{"compound": "IrRh2Al3", "space_group": "P4/mmm", "method": "WC", "density of states N(E) averaged over approximately E_F ± 0.2 eV [states/eV per atom]": 0.287}
{"compound": "CuSnS₃", "space_group": "R3̄", "system": "-0.75% [0001] uniaxial strain", "method": "rSCAN", "density of states N(E) averaged over approximately E_F ± 0.2 eV [states/eV per atom]": 0.670}
{"compound": "FeAl", "space_group": "Imma", "system": "at 4 GPa", "method": "r2SCAN+SOC", "remark": "doubtful: the cells may differ in a second way, such as a distortion that only some of them made, so their differences needn't come from the stated change", "density of states N(E) averaged over approximately E_F ± 0.2 eV [states/eV per atom]": 0.677, "maximum local spin moment [μ_B]": 2.299, "largest orbital moment magnitude on any atom [μ_B]": 0.059, "experiment": "FeAl (Pm-3m) at ambient pressure: ordered moment 0 μB (for Fe)"}
{"compound": "LaZnSbN", "space_group": "R3m", "system": "fixed LaZnAsN cell", "method": "PBEsol", "density of states N(E) averaged over approximately E_F ± 0.2 eV [states/eV per atom]": 0.666, "mean Fermi velocity ⟨v_F⟩ [10⁵ m/s]": 3.307, "Drude plasma energy ħω_p averaged over directions [eV]": 3.754, "unscreened plasma energy in the basal plane [eV]": 4.215, "Drude plasma energy ħω_p along the c axis [eV]": 2.596, "ρ_0λ averaged over transport directions [10⁻¹⁶ Ω m²]": 16.51}
{"compound": "LuMn₂O₆", "space_group": "P3̄1m", "method": "PBEsol", "density of states N(E) averaged over approximately E_F ± 0.2 eV [states/eV per atom]": 0.485, "spin polarisation near the Fermi level [%]": 100, "Voigt–Reuss–Hill shear modulus [GPa]": 78.54, "Young's modulus (Voigt–Reuss–Hill average) [GPa]": 205.7, "elastic modulus C11 [GPa]": 321.5, "elastic modulus C12 [GPa]": 149.3}
{"compound": "BaAg₂Sn₂", "space_group": "I4/mmm", "system": "-1.5% biaxial strain parallel to (100)", "method": "HSE06", "density of states N(E) averaged over approximately E_F ± 0.2 eV [states/eV per atom]": 0.334, "strain energy per atom [meV atom⁻¹]": 4.092, "average of the two in-plane principal stresses (tension taken as positive) [GPa]": -1.668}
{"compound": "HfAuZn2", "space_group": "F-43m", "system": "on the lattice of HfPdZn2", "method": "WC", "density of states N(E) averaged over approximately E_F ± 0.2 eV [states/eV per atom]": 0.322, "mean Fermi velocity ⟨v_F⟩ [10⁵ m/s]": 7.129}
{"compound": "Cu₃AsSe₃S", "space_group": "R3m", "system": "under 4 GPa", "method": "HSE06", "density of states N(E) averaged over approximately E_F ± 0.2 eV [states/eV per atom]": 0.118}
{"compound": "MgY3C", "space_group": "Pm-3m", "system": "+2% uniaxial strain along [110]", "method": "r2SCAN", "density of states N(E) averaged over approximately E_F ± 0.2 eV [states/eV per atom]": 1.209, "strain energy per atom [meV atom⁻¹]": 2.918, "uniaxial stress σ (positive in tension) [GPa]": 1.950}
{"compound": "HfWS₂Se₂", "space_group": "C2/m", "method": "vdW-DF-cx", "density of states N(E) averaged over approximately E_F ± 0.2 eV [states/eV per atom]": 0.559}
{"compound": "SnPbSi", "space_group": "P3m1", "method": "v2-sregTM", "density of states N(E) averaged over approximately E_F ± 0.2 eV [states/eV per atom]": 0.148}
{"compound": "Hf₄AsN₂S", "space_group": "P6̄m2", "method": "optB88-vdW", "density of states N(E) averaged over approximately E_F ± 0.2 eV [states/eV per atom]": 0.375}
{"compound": "Ba₂MgCd₃Ge₄", "space_group": "C222", "system": "-0.5% biaxial strain parallel to (001)", "method": "HSE06", "remark": "doubtful", "density of states N(E) averaged over approximately E_F ± 0.2 eV [states/eV per atom]": 0.218}
{"compound": "MgVN₂", "space_group": "R3̄m", "method": "BLYP", "density of states N(E) averaged over approximately E_F ± 0.2 eV [states/eV per atom]": 0.672, "mean Fermi velocity ⟨v_F⟩ [10⁵ m/s]": 2.559}
{"compound": "PtSnTe3S", "space_group": "P3m1", "method": "SCAN+rVV10", "density of states N(E) averaged over approximately E_F ± 0.2 eV [states/eV per atom]": 0.428}
{"compound": "Pt₃Te₅Se", "space_group": "R3", "method": "r2SCAN+SOC", "remark": "doubtful", "density of states N(E) averaged over approximately E_F ± 0.2 eV [states/eV per atom]": 0.407}
{"compound": "LaAuZn", "space_group": "P-6m2", "method": "TM", "density of states N(E) averaged over approximately E_F ± 0.2 eV [states/eV per atom]": 0.687, "mean Fermi velocity ⟨v_F⟩ [10⁵ m/s]": 4.402}
{"compound": "V2Nb2CN3", "space_group": "P4mm", "method": "WC", "density of states N(E) averaged over approximately E_F ± 0.2 eV [states/eV per atom]": 0.722}
{"compound": "SrCu₂Ga₃", "space_group": "P6/mmm", "system": "fixed SrPd₂Ga₃ cell", "method": "WC", "density of states N(E) averaged over approximately E_F ± 0.2 eV [states/eV per atom]": 0.312}
{"compound": "NbAu", "space_group": "Pmma", "system": "fixed NbPt cell", "method": "MS-B86bl", "density of states N(E) averaged over approximately E_F ± 0.2 eV [states/eV per atom]": 0.672}
{"compound": "TiNb₂N₃", "space_group": "Cm", "method": "HISS", "density of states N(E) averaged over approximately E_F ± 0.2 eV [states/eV per atom]": 0.472}
{"compound": "Sr₂IrNiO₆", "space_group": "I4/m", "method": "PBEsol", "density of states N(E) averaged over approximately E_F ± 0.2 eV [states/eV per atom]": 0.406, "spin polarisation near the Fermi level [%]": 21.04, "maximum local spin moment [μ_B]": 1.671}
{"compound": "HfCu", "space_group": "Pmma", "method": "r2SCAN", "density of states N(E) averaged over approximately E_F ± 0.2 eV [states/eV per atom]": 1.287, "mean Fermi velocity ⟨v_F⟩ [10⁵ m/s]": 2.270, "Drude plasma energy ħω_p averaged over directions [eV]": 4.023, "ρ_0λ averaged over transport directions [10⁻¹⁶ Ω m²]": 9.381}
{"compound": "NbWSSe3", "space_group": "P3m1", "method": "rVV10", "density of states N(E) averaged over approximately E_F ± 0.2 eV [states/eV per atom]": 0.491}